Simulation summary

Q: What does r2SCAN meta-GGA give for Hf3Ge (Pm-3m)?
A: The E_form is -0.27 eV atom⁻¹.

Task: estimate the PET-OMAD-S (machine-learned potential) result for ZrTa2N (P4/nmm) (remark: without LO-TO splitting).
Answer: highest Γ-point phonon frequency 539 cm^-1

In experiments on RbInW2O8 (P-3m1), a = 5.84, c = 7.598 Å (diffraction).
Q: What does r2SCAN meta-GGA give for RbInW2O8 (P-3m1)?
A: The a is 5.875 Å, the unit-cell edge length c is 7.580 Å, the density ρ is 5.102 g/cm3 and the ⟨dNN⟩ is 1.902 Å.

Q: What does DFT-LDA give for YLuZr (P3m1)?
A: The calculated E_gap is 0.00 eV.

Task: estimate the rVV10 result for beta-KrF2 (P42/mnm) (1 GPa).
Answer: calculated direct gap Eg,dir 2.400 eV

Q: What does MACE-MPA-0 (machine-learned potential) give for Zn2CdO3 (Immm)?
A: The E_form is -0.83 eV atom⁻¹.

Q: What does DFT (PBEsol) give for VIr3 (Pm-3m) (-1.5% [001] uniaxial strain)?
A: The lowest zone-center optical phonon frequency (negative if imaginary) is 121.2 cm^-1.

Task: estimate the DFT (PBEsol) result for BaAgCuAs2 (I-4m2) (using the BaMgCuAs2 cell parameters).
Answer: ρλ along the c-axis 18.25 10⁻¹⁶ Ω m²

Task: estimate the HSE06 hybrid DFT result for Au2SnSb (R-3m) (+1.5% biaxial strain in the (11-20) plane).
Answer: calculated E_gap 0.00 eV

Task: estimate the DFT (PBEsol) result for Pb4Sb2O (I4/mmm).
Answer: density ρ 9.357 g/cm3, ⟨dNN⟩ 2.717 Å, a 4.871 Å, unit-cell edge length c 16.28 Å and mean first-shell distance ⟨R⟩ for the Pb site 2.528 Å

Q: What does r2SCAN meta-GGA give for CaCo2O6 (P-31m) (+1.5% [11-20] uniaxial strain) (remark: doubtful: the cells may differ in a second way, such as a distortion that only some of them made, so their differences needn't come from the stated change)?
A: The ⟨dNN⟩ is 1.869 Å, the distance from cobalt to the closest atom in its first coordination shell is 1.805 Å and the longest Co–neighbour distance in the first coordination sphere is 1.841 Å.

Task: estimate the PET-OMat-S (machine-learned potential) result for CuBiHfS4 (Imma).
Answer: E_form -0.83 eV atom⁻¹

Task: estimate the DFT (PBEsol) result for Li3BiS4 (I-42m).
Answer: single-crystal elastic constant C33 37.71 GPa, single-crystal elastic constant C44 17.20 GPa, Hill-averaged Poisson ratio 0.340, aggregate compressional wave velocity VP 3.616 km s⁻¹, speed of sound (shear waves, polycrystal) 1.783 km s⁻¹ and θD^el 212.9 K

Task: estimate the r2SCAN+D3(BJ) result for Li2HfCl6 (R-3) (-2% [11-20] uniaxial strain).
Answer: lowest zone-center optical phonon frequency (negative if imaginary) 91.49 cm^-1

Task: estimate the LDA+U result for LiAg3ZrSe4 (P-43m).
Answer: single-crystal elastic constant C44 12.79 GPa, Hill-averaged Poisson ratio 0.322, aggregate compressional wave velocity VP 3.329 km s⁻¹, speed of sound (shear waves, polycrystal) 1.705 km s⁻¹ and θD^el 196.9 K

Experiment gives unstrained AlN (wurtzite, P63mc) a refractive index of 2.25 (at 400 nm).
Task: estimate the HSE06+BSE result for rock salt AlN (under biaxial strain of -1.5% in the (111) plane).
Answer: index of refraction at 589 nm (excitons included) 2.354

Experimentally, PtB (P63/mmc) has a volume of 9.91 Å³/atom (diffraction).
Q: What does r2SCAN meta-GGA give for PtB (P-3m1)?
A: The V/N is 11.6 A^3/atom.

Q: What does DFT (PBEsol) give for AgBSe2 (I-42d)?
A: The maximum phonon frequency at Γ (simulation cell) is 579.8 cm^-1.

Q: What does r2SCAN meta-GGA give for Sc2Co4BCSi2 (Amm2) (remark: without LO-TO splitting)?
A: The highest Γ-point phonon frequency is 549 cm^-1.

Q: What does HSE06 hybrid DFT give for BaAuSi2P3 (P21/m)?
A: The E_form is -0.54 eV atom⁻¹.

Q: What does B3LYP give for AgCuIn2Te4 (I-42m) (-1% biaxial strain in the (001) plane)?
A: The calculated direct gap Eg,dir is 0.949 eV.

Q: What does HSE06 hybrid DFT give for PdCuIn2 (Fm-3m)?
A: The calculated E_gap is 0.00 eV.

Task: estimate the r2SCAN meta-GGA result for ordered Ca2SiSe3.5S0.5 (Pm).
Answer: static dielectric constant ε0 12.7

When Sr2TiO4 (I4/mmm) is measured, the highest zone-centre phonon is 578 cm⁻¹ (powder, Raman).
Task: estimate the r2SCAN+D3(BJ)-ATM result for layered perovskite Sr2TiO4 (remark: without LO-TO splitting).
Answer: highest Γ-point phonon frequency 569 cm^-1

Q: What does LAK give for LiSnAs (R-3m)?
A: The E_form is -0.33 eV atom⁻¹.

Task: estimate the PET-OMAD-S (machine-learned potential) result for GaAl5P3Bi3 (Pmm2).
Answer: B0 57 GPa

Q: What does r2SCAN meta-GGA give for CaBeAsH (P3m1)?
A: The orientationally averaged effective hole mass (harmonic average) is 0.536 m0.

Task: estimate the r2SCAN meta-GGA result for SrAu2 (Fd-3m) (on the lattice of SrPd2).
Answer: near-Fermi-level density of states (DOS, window half-width ≈ 0.2 eV) 0.576 states/eV per atom, isotropically averaged Drude plasma energy 4.334 eV and bulk resistivity × MFP, directional mean 14.99 10⁻¹⁶ Ω m²

Q: What does PET-OMAD-S (machine-learned potential) give for ordered LaIn0.75Ga0.25 (R-3m) (remark: without LO-TO splitting)?
A: The highest Γ-point phonon frequency is 130 cm^-1.

Task: estimate the r2SCAN meta-GGA result for L12 AgCu3 (Pm-3m).
Answer: V/N 12.9 A^3/atom

Q: What does DFT (PBEsol) give for Mg3Cd2HgS6 (P3m1)?
A: The orientationally averaged effective hole mass (harmonic average) is 0.426 m0, the GH is 16.93 GPa, the VRH Young's modulus is 46.38 GPa, the single-crystal elastic constant C11 is 83.96 GPa and the single-crystal elastic constant C12 is 51.34 GPa.

Task: estimate the HSE06 hybrid DFT result for ZrRuRhZn (Pmmm).
Answer: near-Fermi-level density of states (DOS, window half-width ≈ 0.2 eV) 0.350 states/eV per atom and Fermi-surface average of vF 5.777 10⁵ m/s